When N_i^× in C15 CaAl2 (Fd-3m) (in the calcium-rich limit, using a cell of 24 atoms) is calculated with GGA-PBEsol, the formation energy is -0.81 eV.

We ran HSE06@PBE on a hexagonal gallium nitride(10-10) slab (d_slab = 5.6 Å) and found that its theoretical band gap is 2.94 eV. As measured, bulk GaN (2H, P63mc) has a band gap of 3.39 eV (300 K).

When a (110) film of calcium telluride (with a thickness of about 9 Å) is calculated with r²SCAN, the ionization energy is 4.62 eV.

When Li_i^× in ordered In0.25Ga0.75Se0.5S0.5 (P3m1) (relative to the pure elements, supercell of 32 atoms) is calculated with LDA (remark: doubtful: it includes the strain energy of another functional's geometry), the formation energy is -0.83 eV.

We ran HSE06@PBE on a sheet of BiSb3Se2Te4 (Cm) (thickness of 2 layers) and found that its theoretical band gap is 0.64 eV.

When ordered Hf0.5Zr0.5N (Pmmn) is calculated with PET-OMAD-S (machine-learned potential), the volume is 11.5 Å³ per atom.

We ran rev-vdW-DF2 on Ca2InN (Cmcm) (remark: doubtful: it includes the strain energy of another functional's geometry) and found that its formation energy is -0.82 eV per atom.

We ran LAK on a FeTeS(100) slab (Pmn21) (d_slab = 5.4 Å) (remark: doubtful) and found that its work function is 4.90 eV.

We ran optB88-vdW on v_O^× (site 3 of 3) in ordered Zr0.25Ti0.75O2 (C222) (relative to the pure elements, supercell of 36 atoms) (remark: doubtful: it includes the strain energy of another functional's geometry) and found that its formation energy is 5.80 eV.

When O substituting for N in rock-salt TiN (Fm-3m) (25% O) is calculated with GGA-PBE, the lattice constant a is 4.255 Å, the mean distance from the doped site to its 6 nearest neighbours is 2.127 Å and the change in volume per atom is 0.547 %.

We ran LDA on Sn3PbSe4 (Pm-3m) and found that its volume is 25.9 Å³ per atom.

When Ni3Bi4 (C2/m) is calculated with MACE-MPA-0 (machine-learned potential), the bulk modulus is 76 GPa.

We ran SevenNet-l3i5 (machine-learned potential) on Pt_Pd^× in L10 PdPt (P4/mmm) (in the platinum-rich limit, using a cell of 32 atoms) and found that its formation energy is -0.08 eV.

We ran r²SCAN on the (010) surface of TiNb2N3 (Cmcm) (7.6 Å film) and found that its mean distance to the nearest neighbour is 2.122 Å, its distance between the film's outermost nuclei is 6.331 Å and its shortest distance between two atoms is 2.093 Å.

When a sheet of MgSn2O3 (C2/m) (1 monolayer) is calculated with PET-OMat-S+D3(BJ) (machine-learned potential), the cleavage energy is 0.35 J/m².

When ordered InP0.6As0.4 (Cm) is calculated with HSE06, the theoretical widest gap near the Fermi level is 0.958 eV and the theoretical gap between filled and empty levels is 0.958 eV. When InP0.6As0.4 (alloy, F-43m) is measured, the band gap is 0.93 eV (film, 4 K, photoluminescence).

We ran GGA-PBE on v_Si^× in PtPd3SiGe3 (Pm) (32 atoms/cell) and found that its density of states within about 0.4 eV of the Fermi level is 0.288 states/eV per atom.

We ran GGA-PBEsol on a monazite-type strontium chromate(001) slab (d_slab = 3.4 Å) (remark: doubtful) and found that its ionization energy is 7.05 eV.

When the (100) surface of SnSi5 (I-4m2) (7.9 Å film, hydrogen-capped) is calculated with GGA-PBE, the ionization energy is 4.49 eV.

When AgCuNiSn (F-43m) is calculated with GGA-PBEsol, the elastic constant C44 is 71.13 GPa.

We ran GGA-PBEsol on hexagonal zinc selenide and found that its volume is 22.3 Å³ per atom. As measured, it has a volume of 22.39 Å³/atom (diffraction).

We ran GGA-PBE on an ordered ZnS0.4Se0.2Te0.4(010) slab (Imm2) (d_slab = 6.2 Å) and found that its theoretical band gap is 1.36 eV.

When a HfZr2N3(001) slab (I4/mmm) (d_slab = 13.7 Å) is calculated with GGA-PBE, the work function is 2.19 eV.

When an yttrium phosphide(001) slab (Fm-3m) (d_slab = 8.4 Å) is calculated with GGA-PBEsol (remark: doubtful), the density of states within about 0.2 eV of the Fermi level is 0.088 states/eV per atom.

We ran GGA-PBEsol on v_O^× in RbKSn2O3 (R-3m) (+1% biaxial strain in the (0001) plane of the ordered structure, 28-atom supercell, referenced to the pure elements) and found that its formation energy is 4.08 eV.

We ran GGA-PBEsol on v_Sn^× (next to 3 Si and 1 Sn) in ordered Si0.5Sn0.5 (R-3m) (32 atoms/cell) and found that its mean outward shift of the defect site's first shell of neighbours is -0.311 Å and its largest shift of a host atom is 0.347 Å.

We ran PW91 on v_C^× in Hf2CN (R-3m) (28 atoms/cell) and found that its density of states within about 0.4 eV of the Fermi level is 0.247 states/eV per atom.

When Si3CGe2 (P3m1) is calculated with GFN1-xTB (tight binding), the density of states within about 0.4 eV of the Fermi level is 0.108 states/eV per atom.

When an Ir2B3(100) slab (C2/m) (d_slab = 15.7 Å) is calculated with optB88-vdW (remark: doubtful: it includes the strain energy of another functional's geometry), the surface energy is 1.66 J/m².

We ran GGA-PBE on a FeCo2(0001) slab (P-3m1) (d_slab = 18.5 Å) and found that its magnetic moment is 1.97 μB per atom.

When Zn2CdS3 (Cmc21) is calculated with Stillinger-Weber (force field), the volume is 21.4 Å³ per atom.

We ran GGA-PBE on ordered AgAsS1.5Se1.5 (Cm) and found that its density is 4.399 g/cm³, its mean distance to the nearest neighbour is 2.395 Å, its lattice constant a is 10.27 Å, its lattice constant b is 8.050 Å, its lattice constant c is 7.611 Å and its β of the conventional cell is 123.0 °.